Calculated properties

## Sc4TiNbIn6 (I4/mmm)
r2SCAN results
remark: without LO-TO splitting
highest optical phonon frequency at Γ: 257 cm⁻¹

## ZrAlC (P4/nmm)
TM results
ΔEf: -0.61 eV per atom

## CuSi2P3 (Imm2)
PET-OMAD-S (machine-learned potential) results
atomic volume: 17.7 Å3/atom

## cubic CaZrO3
HSE06 results
calculated direct band gap: 5.337 eV

## SnSe2 (I-42d), -4.5% uniaxial strain along [110]
AM05 results
atomic volume: 32.3 Å3/atom
experiment: unstrained SnSe2 (P-3m1): volume = 25.74 Å³/atom (diffraction)

## MoGeSi (I4mm)
PBEsol results
density of states within about 0.2 eV of the Fermi energy: 0.125 states/eV per atom
Hill-averaged shear modulus GH: 168.2 GPa
Young's modulus (Voigt–Reuss–Hill average): 393.5 GPa
directionally averaged bare plasma frequency: 2.284 eV
bare in-plane plasma frequency ωp,ab: 2.111 eV
intraband plasma frequency ωp (E ∥ c): 2.594 eV

## MgYNi2P2 (P-3m1)
r2SCAN results
atomic volume: 15.6 Å3/atom

## ordered MgSe0.4Te0.6 (I-4m2), -0.8% [001] uniaxial strain
HSE06 results
calculated E_gap: 3.07 eV

## HfZrCN (Pmma)
PBEsol results
θD^el: 552.1 K

## Fe3Si (Fm-3m)
HSE06 results
remark: doubtful: the run may have ended in a false, metastable or unconverged electronic or spin state
maximum spin magnetic moment on a single atom: 2.985 μB
experiment: ordered moment = 2.23 μB (DO3, for Fe, D site, 8 nearest Fe neighbours, neutron diffraction)

## Hf3NbRu2Zn2 (I4mm)
r2SCAN+SOC results
atomic volume: 16.9 Å3/atom

## AgZn2InSe4 (I-42m), under biaxial strain of -4.5% in the (001) plane, other dimensions fixed
SCAN0 results
calculated direct band gap: 2.632 eV
energy relative to the unstrained structure: 47.48 meV atom⁻¹
average in-plane normal stress (+ tensile, − compressive): -7.314 GPa

## CdZn4SeTe4 (R3m), -2.4% biaxial strain in the (10-10) plane
HISS results
atomic volume: 27.7 Å3/atom

## In4AsSb3 (P3m1)
LDA+SOC results
density of states within about 0.2 eV of the Fermi energy: 0.046 states/eV per atom

## Ge3Sn6C (R3m), at p = 3 GPa
PET-OMAD-S (machine-learned potential) results
remark: without LO-TO splitting
highest optical phonon frequency at Γ: 532 cm⁻¹

## La2PtNiN (P4/mmm)
r2SCAN results
remark: without LO-TO splitting
highest optical phonon frequency at Γ: 668 cm⁻¹

## LuCu4In (F-43m)
OFR2 results
density of states within about 0.2 eV of the Fermi energy: 0.108 states/eV per atom

## Ca3PF3 (P21/m)
HSE06 results
calculated E_gap: 1.74 eV

## InGaS2 (R3m), on the lattice of InGaSe2
RS-DDH+SOC results
calculated E_gap: 1.66 eV

## CoWN2 (P63mc)
HSE06 results
remark: not the ground state
calculated E_gap: 0.00 eV

## BiPO4 (Cmcm), at p = 6 GPa
PET-OMAD-S (machine-learned potential) results
atomic volume: 12.6 Å3/atom
experiment: BiPO4 (P21/m) at ambient pressure: volume = 13.44 Å³/atom (diffraction)

## CuIr3 (Cmmm)
MS1 results
remark: doubtful: it includes the strain energy of another functional's geometry
ΔEf: 0.17 eV per atom

## Pd3PtSn4 (Pm)
r2SCAN+SOC results
remark: doubtful: it includes the strain energy of another functional's geometry
ΔEf: -0.51 eV per atom

## InCuS2 (P3m1)
DD-RSH-CAM results
calculated E_gap: 1.90 eV
experiment: InCuS2 (chalcopyrite, I-42d): band gap = 1.54 eV

## BiO2 (C2/c), +3% uniaxial deformation along [001], cell otherwise fixed
PET-MAD-S 1.6 (machine-learned potential) results
energy relative to the unstrained structure: 6.756 meV atom⁻¹
tension-positive uniaxial stress: 4.983 GPa

## CaCuNiP2 (I-4m2)
r2SCAN results
atomic volume: 14.6 Å3/atom

## BaAuPb3 (I4mm)
AM05 results
atomic volume: 31.6 Å3/atom

## Ta8Ge3C (P422)
r2SCAN results
theoretical density: 14.68 g/cm³
average nearest-neighbour interatomic distance: 2.516 Å
lattice parameter a: 6.051 Å
unit-cell parameter c: 5.182 Å
⟨d⟩ from the Ge site to its 10 NNs: 2.638 Å

## BeHgGeTe4 (I-4)
r2SCAN results
wavenumber of the lowest-lying optical phonon at the Brillouin zone centre (negative if imaginary): 44.20 cm⁻¹

## BaScAgSe3 (Cmcm)
r2SCAN results
static dielectric constant ε0: 25.1

## ordered InP0.25As0.75 (P3m1)
HISS results
calculated E_gap: 0.93 eV

## ordered CdS0.5Se0.5 (P-4m2), (110) in-plane biaxial strain of +4.5%
r2SCAN results
energy relative to the unstrained structure: 13.07 meV atom⁻¹
average in-plane normal stress (+ tensile, − compressive): 1.699 GPa